Calculated properties

compound, space group, system, theory, remark, result, experiment
monoclinic Mn5B2, "C2/c, monoclinic", -, HSE12s, doubtful, cell volume per atom 13.4 Å³/atom, -
monoclinic HfTi2S4Se2, "Cm, monoclinic", at 8 GPa, rev-vdW-DF2, -, density of electronic states g(E) within roughly 0.2 eV on either side of the Fermi level 0.227 states/eV per atom, -
tetragonal MnCs2F2Cl4, "I4/mmm, tetragonal", -, r2SCAN, -, magnetic moment 0.33 μ_B/atom, -
monoclinic Al4La3Ge2, "C2/m, monoclinic", -, LDA, -, density of electronic states g(E) within roughly 0.2 eV on either side of the Fermi level 0.349 states/eV per atom, -
monoclinic Cu3Sb4, "C2/m, monoclinic", at 7.5 GPa, PBEsol, -, cell volume per atom 18.6 Å³/atom, -
tetragonal Fe2CaSi2, "I4/mmm, tetragonal", -2% [001] uniaxial strain, r2SCAN, doubtful, cell volume per atom 15.5 Å³/atom, -
Cs2PdCdBr6, I4/mmm, -, r2SCAN, -, optical absorption threshold at 10 per micron 1.178 eV; index of refraction at 589 nm 2.490; optical extinction coefficient at a wavelength of 589 nm 0.284; index of refraction at 193 nm 2.123; optical extinction coefficient at a wavelength of 193 nm 0.518, -
monoclinic Cu5Co2Al, "C2/m, monoclinic", -, PET-OMat-S (machine-learned potential), -, bulk modulus B 145 GPa, -
monoclinic CdNa2SiSeS3, "Cm, monoclinic", -, HSE06, -, lattice parameter a 6.527 Å; cell length b 10.31 Å; unit cell dimension c 6.024 Å; calculated density 3.430 g/cm^3; average nearest-neighbor distance 2.411 Å, -
tetragonal CoIrTi4, "P4/mmm, tetragonal", -, vdW-DF, doubtful, magnetic moment 0.03 μ_B/atom, -
rhombohedral InAgSe2, "R-3m, rhombohedral", -, PBEsol, -, lattice parameter a 3.940 Å; unit cell dimension c 19.33 Å; calculated density 7.296 g/cm^3; average nearest-neighbor distance 2.786 Å, "a = 3.947, c = 19.884 Å (α-NaFeO2 type, 300 K, metastable high-pressure phase at 1 bar); InAgSe2 (chalcopyrite, I-42d): density 5.81 g/cm³ (X-ray)"
Co2Pt7, Fmmm, -, LDA, doubtful: it includes the strain energy of another functional's geometry, E_f -0.04 eV atom⁻¹, -
orthorhombic inverse perovskite Ca3SiO, "Pnma, orthorhombic", -, vdW-DF-cx, doubtful: the gap is so narrow that the bands may be crossed or inverted, calculated minimum direct band gap 0.080 eV, "band gap 0.87 eV (powder, diffuse reflectance)"
monoclinic C12H16CdN2S8, "C2/m, monoclinic", under biaxial strain of +0.8% in the (010) plane, DSH, -, calculated energy band gap 3.66 eV, -
tetragonal UCs2O4, "I4/mmm, tetragonal", under biaxial strain of +2.25% in the (001) plane, r2SCAN+D3(BJ), -, static dielectric constant ε0 14.3, -
tetragonal Sn2Zn4Rh8CdMg, "I4/mmm, tetragonal", constrained to the MgCdRh8Zn4Ge2 lattice, HSE06, -, density of electronic states g(E) within roughly 0.4 eV on either side of the Fermi level 0.249 states/eV per atom, -
trigonal Pb2BO3Br, "P321, trigonal", -, HSE06, -, calculated minimum direct band gap 4.429 eV; Hill shear modulus 14.63 GPa; E_VRH 37.96 GPa; C11 71.15 GPa; C12 38.11 GPa; C13 13.70 GPa, band gap 3.33 eV (UV absorption edge)
trigonal W3S2Se2Te2, "P3m1, trigonal", at 1.5 GPa, r2SCAN+rVV10, -, average electron effective mass 0.55 m_0, -
trigonal Ga3In5Se7S, "P3m1, trigonal", at 1 GPa, r2SCAN-L, -, calculated energy band gap 0.78 eV, -
cubic AlCo2Zr, "Fm-3m, cubic", constrained to the ZrCo2Ga lattice, PBEsol, -, elastic Debye temperature θD 483.0 K, -
C10H14MgN4O8, P-1, -, HSE06+D3, -, calculated minimum direct band gap 4.834 eV, -
LiLa2RuO6, C2/m, -3.6% biaxial strain in the (001) plane, HSE06, -, cell volume per atom 11.5 Å³/atom, unstrained LiLa2RuO6 (P21/c): volume 12.20 Å³/atom (diffraction)
monoclinic ScLa5Sb6, "C2/m, monoclinic", -, r2SCAN, -, "calculated density 6.041 g/cm^3; average nearest-neighbor distance 3.154 Å; lattice parameter a 7.911 Å; cell length b 13.70 Å; unit cell dimension c 7.913 Å; ∠(a, c) of the conventional cell 109.6 °", -
rhombohedral ordered WS1.5Se0.5, "R3m, rhombohedral", "R3m chemical order, 5% hetero-pairs", HISS+SOC, doubtful: it includes the strain energy of another functional's geometry, "E − E(R3m order, 20% unlike pairs) -0.061 meV/atom", -
rhombohedral Mo2Ba6N6O, "R-3, rhombohedral", -, HSE06, -, E_f -1.00 eV atom⁻¹, -
L10 FePt, P4/mmm, -, LDA, -, E_f -0.15 eV atom⁻¹, formation enthalpy -45.9 kJ/mol (give or take 0.02)
AuCuIn2Se2Te2, C2, -, PET-OMAD-S+D3(BJ) (machine-learned potential), without LO-TO splitting, top zone-centre optical mode 209 cm⁻¹, -
hexagonal ZnFe3Ge2, "P6/mmm, hexagonal", -, PBEsol, -, calculated density 7.510 g/cm^3; average nearest-neighbor distance 2.436 Å; lattice parameter a 4.964 Å; unit cell dimension c 3.918 Å; Zn-site bond length averaged over the 6 nearest neighbours 2.482 Å, -
trigonal KCsTeSe, "P3m1, trigonal", -1.2% [11-20] uniaxial strain, r2SCAN, -, calculated minimum direct band gap 1.170 eV, -
orthorhombic MoCrB2, "Amm2, orthorhombic", -, r2SCAN, -, E_f -0.41 eV atom⁻¹, -
orthorhombic ZnRh2Hf2, "Immm, orthorhombic", -, SOGGA, -, reflectance at 589 nm 48.05 %; index of refraction at 589 nm 2.924; optical extinction coefficient at a wavelength of 589 nm 2.667; index of refraction at 193 nm 1.593; optical extinction coefficient at a wavelength of 193 nm 2.465, -
orthorhombic Ru2LaSi, "Cmcm, orthorhombic", at 16 GPa, r2SCAN, -, longest Si bond length in the first coordination shell 2.384 Å; (V − V0)/V0 -8.930 %, -